Computed values

When Zr2AlC MAX phase (space group P63/mmc) (-1% biaxial strain in the (0001) plane) is calculated with r2SCAN, the volume is 17 Å³ per atom. When TaBiCa₂O₆ (space group I4/m, #87) is calculated with PBE, the theoretical band gap is 2.5 eV. We ran PBE on hcp Y and found that its density of states within about 0.2 eV of the Fermi level is 1.985 states/eV per atom, its Drude plasma energy (mean over directions) is 3.960 eV, its Drude plasma energy (in the basal plane) is 3.312 eV, its Drude plasma energy (along c) is 5.010 eV, its resistivity times mean free path, ρλ (mean over directions) is 10.31 10⁻¹⁶ Ω m² and its resistivity times mean free path, ρλ (in the basal plane) is 15.02 10⁻¹⁶ Ω m². When ordered TiTa₀.₅Nb₀.₅O₄ (space group Pm, #6) is calculated with PBEsol, the volume is 11 Å³ per atom. When a two-dimensional crystal of Pt₃SnS₂Se₆ (+0.8% uniaxial strain along the shortest lattice vector) is calculated with GFN1-xTB (tight binding), the energy relative to the unstrained cell is 0.393 meV/atom and the uniaxial stress, positive in tension is 0.413 N/m. When Cu₄SiCO₆ (space group C2, #5) (under 8 GPa) is calculated with PBE, the volume is 13 Å³ per atom. We ran r²SCAN+rVV10 on ordered InP₀.₅As₀.₅ (space group P3m1, #156) and found that its theoretical band gap is 0.4 eV. We ran MACE-MPA-0 (machine-learned potential) on NbTi3O8 (space group Pmm2) (-1.2% biaxial strain in the (010) plane) and found that its energy relative to the unstrained cell is 2.471 meV/atom and its mean in-plane stress, positive in tension is -1.849 GPa. We ran PBE on Li₂H₂SbCl (space group Pm, #6) (under 5 GPa) and found that its longest distance from Sb to its first shell of neighbours is 1.731 Å and its change in volume is -24.70 %. We ran r2SCAN on ScLaO₃ (space group P3m1, #156) (under 4 GPa) (remark: doubtful) and found that its hole mass (harmonic mean over directions) is 2.081 m_e. When BAl₃N₂P₂ (space group Pm, #6) is calculated with PET-OMat-S (machine-learned potential) (remark: without LO-TO splitting), the top optical phonon is 830 cm⁻¹. We ran GFN1-xTB (tight binding) on Ge₅Si₉ (space group C2, #5) (+0.8% biaxial strain parallel to (001)) and found that its volume is 23 Å³ per atom. When Ag is calculated with PBE+rVV10L, the bulk modulus is 101 GPa. Measurements on it find a bulk modulus of 100 GPa (fcc, commercial purity). When cubic TiSrO₃ (space group Pm3̄m, #221) is calculated with vdW-DF-cx, the volume is 12 Å³ per atom. Measurements on it find a volume of 11.85 Å³/atom (diffraction). We ran PBEsol on Cu₃AgO₂ (space group R3̄m, #166) and found that its density is 6.615 g/cm³, its mean distance to the nearest neighbour is 1.896 Å, its lattice constant a is 5.588 Å and its mean distance from the Ag site to its 2 nearest neighbours is 2.189 Å. When WMnCd₂O₆ (space group Fm3̄m, #225) is calculated with r2SCAN, the largest spin moment on one atom is 4.150 μB. We ran PET-OMAD-S (machine-learned potential) on W₂MgCaO₈ (space group I4̄, #82) (remark: without LO-TO splitting) and found that its top optical phonon is 892 cm⁻¹. We ran r2SCAN on WTi2 (space group I4/mmm) and found that its theoretical band gap is 0.0 eV. We ran LDA (VWN) on a two-dimensional crystal of ordered PbS₀.₅Se₀.₅ (remark: doubtful) and found that its hole mass (harmonic mean over directions) is 0.155 m_e. When TiFe₂SrO₆ (space group R3, #146) is calculated with PBEsol, the volume is 11 Å³ per atom. We ran LDA on Al₅ScN₆ (space group R3, #146) (+1% biaxial strain parallel to (112̄0)) and found that its lattice constant a is 5.533 Å, its lattice constant c is 14.93 Å, its density is 3.351 g/cm³, its mean distance to the nearest neighbour is 1.899 Å, its shortest distance from N to its first shell of neighbours is 1.862 Å and its longest distance from N to its first shell of neighbours is 2.070 Å. We ran PBEsol on NbInS₄ (space group R3̄m, #166) and found that its lattice constant a is 4.310 Å, its lattice constant c is 22.14 Å, its density is 4.700 g/cm³, its mean distance to the nearest neighbour is 2.548 Å, its shortest distance from In to its first shell of neighbours is 2.759 Å and its longest distance from In to its first shell of neighbours is 2.759 Å. We ran PBEsol on Pb2ScNbO6 (space group P4/mmm) and found that its volume is 13 Å³ per atom. We ran PBE0@PBE on a sheet of CdBrI (remark: doubtful: the k-points may have missed a band edge, or a crossing of bands) and found that its theoretical band gap is 4.3 eV. When SnHfSr₂O₆ (space group I4/m, #87) (-1.5% equibiaxial strain in (001), other strain components zero) is calculated with PBEsol, the mean distance to the nearest neighbour is 2.144 Å, the shortest distance from O to its first shell of neighbours is 2.034 Å and the longest distance from O to its first shell of neighbours is 2.059 Å. We ran MACE-MPA-0 (machine-learned potential) on SrBaNb2O6 (space group P4/mmm) and found that its energy of formation is -2.9 eV per atom. We ran PBEsol on Nb₂CaPbO₆ (space group P4/mmm, #123) and found that its density is 6.811 g/cm³, its mean distance to the nearest neighbour is 2.158 Å, its lattice constant a is 4.005 Å, its lattice constant c is 8.043 Å and its mean distance from the Pb site to its 12 nearest neighbours is 2.882 Å. We ran PET-MAD-S 1.6+D3(BJ) (machine-learned potential) on Zr₃GeO₈ (space group Pmmm, #47) (uniaxial strain ε = +1% along [010]) and found that its energy relative to the unstrained cell is 1.358 meV/atom and its uniaxial stress, positive in tension is 3.582 GPa. When NiMn (space group R3̄m, #166) (constrained to the RuNi lattice) is calculated with PBEsol (remark: doubtful), the net moment is 1.2 μB per atom. We ran PBE on Al₂AgNiRu (space group I4mm, #107) and found that its volume is 14 Å³ per atom. We ran rigid-ion Morse (force field) on TiSi₃O₈ (space group P6̄m2, #187) (P6̄m2 configuration, 30% heteroatomic pairs) and found that its energy relative to the P3m1 order with 50% unlike pairs is -1.841 meV/atom. We ran PET-OMat-S (machine-learned potential) on ordered Hf₀.₅Zr₀.₅N (space group P4mm, #99) and found that its energy of formation is -1.8 eV per atom.